First-principles data

Fe5Co3Pd2 in P4/mmm
functional: PET-OMat-S (machine-learned potential)
bulk modulus: 168 GPa

cubic CaTiO3 in Pm-3m
functional: DFT (r2SCAN)
remark: doubtful: it includes the strain energy of another functional's geometry
E_form: -3.40 eV atom⁻¹
expt.: CaTiO3 (perovskite, Pnma): formation enthalpy = -1661 kJ/mol (298.15 K)

GaAlO₃ in Cm, -0.8% biaxial strain in the (001) plane
functional: DFT (PBE)
volume: 10.2 Å³/atom

Si₃CGe₂ in P3m1, +3% biaxial strain in the (0001) plane
functional: MACE-MPA-0 (machine-learned potential)
volume: 18.5 Å³/atom

cubic rhenium(VI) oxide, +2% uniaxial strain along [001]
functional: DFT (LDA)
remark: doubtful
density of electronic states g(E) within roughly 0.2 eV on either side of the Fermi level: 0.210 states/eV per atom

Ga₄TeSe₃ in P3m1, -1.2% uniaxial strain along [11-20]
functional: PBE+D3(BJ)
lowest ω_opt(Γ) (< 0 if imaginary): 18.58 1/cm

BiSb3Se2Te4 in R3m, -3% biaxial strain in the (0001) plane
functional: DFT (LDA)
calculated energy band gap: 0.00 eV

WMo₃S₃Se₅ in P3m1, +1.6% biaxial strain in the (0001) plane
functional: GFN1-xTB (tight binding)
volume: 19.4 Å³/atom

titania in Fd-3m
functional: SevenNet-0 (machine-learned potential)
total-energy difference E − E_P3121: 7.50 meV/atom

GaAl₅As₆ in Cm, +1% uniaxial strain along [100]
functional: PET-OMAD-S (machine-learned potential)
volume: 23.0 Å³/atom

PtSTe in Cm, Pm order with 50% unlike pairs
functional: DFT (LDA)
density of electronic states g(E) within roughly 0.4 eV on either side of the Fermi level: 0.280 states/eV per atom

W₃Mo₅N₈ in Pmm2, Pmm2 order with 56% unlike pairs
functional: DFT (LDA)
density of electronic states g(E) within roughly 0.4 eV on either side of the Fermi level: 0.368 states/eV per atom
Voigt–Reuss–Hill shear modulus: 238.8 GPa
polycrystalline Young's modulus (Hill): 600.6 GPa
configurational energy (Pm ordering taken as zero): -0.180 meV/atom
ν_H: 0.257
longitudinal wave velocity of the polycrystalline aggregate: 7.732 km s⁻¹

scandium orthoaluminate in Cm, -1.6% uniaxial strain along [100]
functional: DFT (r2SCAN)
a-axis lattice constant: 11.55 Å
lattice constant b: 3.035 Å
unit-cell edge length c: 6.349 Å
mass density: 3.733 g/cm^3
nearest-neighbor distance averaged over all atoms: 1.886 Å
shortest Al–neighbor distance in the first coordination shell: 1.780 Å
expt.: unstrained ScAlO3 (perovskite, Pnma): density = 4.28 g/cm³

NaCl-type thallous iodide, +1% biaxial strain in the (001) plane, other dimensions held
functional: DFT (PBE)
nearest-neighbor distance averaged over all atoms: 3.563 Å
shortest Tl–neighbor distance in the first coordination shell: 3.563 Å
longest Tl bond length in the first coordination shell: 3.599 Å

Al₈AsPSb₆ in Amm2
functional: DFT (PBEsol)
calculated energy band gap: 0.64 eV

KF in Fm-3m, +2% uniaxial strain along [001]
functional: PBE+D3(BJ)
lowest ω_opt(Γ) (< 0 if imaginary): 152.8 1/cm
orientationally averaged electronic relative permittivity ε_r,∞: 1.976
directionally averaged long-wavelength refractive index: 1.406
signed birefringence (n_ε − n_ω): -0.004
expt.: unstrained KF (B1, Fm-3m): refractive index = 1.361 (at 578 nm); unstrained KF (Fm-3m): electronic permittivity = 1.85

NaCl-type erbium monoantimonide
functional: WC
remark: doubtful: the run may have ended in a false, metastable or unconverged electronic or spin state
density of electronic states g(E) within roughly 0.2 eV on either side of the Fermi level: 8.866 states/eV per atom
Fermi velocity averaged over the Fermi surface: 0.376 10⁵ m/s
spin polarization ratio near the Fermi energy: -94.87 %

SnGeS₂ in Pmn2₁
functional: rVV10
calculated energy band gap: 0.89 eV

GdNaInHg in P4/nmm
functional: PET-OMat-S (machine-learned potential)
second-order elastic constant C44: 27.01 GPa
ν_H: 0.290
longitudinal wave velocity of the polycrystalline aggregate: 2.829 km s⁻¹
transverse elastic wave velocity in the polycrystal: 1.538 km s⁻¹
Debye temperature from elastic constants: 171.9 K

PbCd3Se2Te2 in R3m
functional: DFT (PBE)
E_form: -0.39 eV atom⁻¹

NaLiNb₂O₆ in R3, +1.2% biaxial strain in the (0001) plane
functional: HSE06@PBE
calculated energy band gap: 5.01 eV

PtCuAl₅ in Cm, on the lattice of NiCuAl5
functional: BLYP
density of electronic states g(E) within roughly 0.2 eV on either side of the Fermi level: 0.309 states/eV per atom

layered perovskite Na₂La₂Ti₃O₁₀, +1.5% biaxial strain in the (001) plane
functional: PET-OMAD-S (machine-learned potential)
volume: 12.6 Å³/atom
expt.: unstrained Na2La2Ti3O10 (I4/mmm): volume = 12.36 Å³/atom (diffraction)

Zr₄Se₄TeS₃, isolated sheet
functional: hybrid DFT (HSE06)
remark: doubtful
ionisation energy: 5.99 eV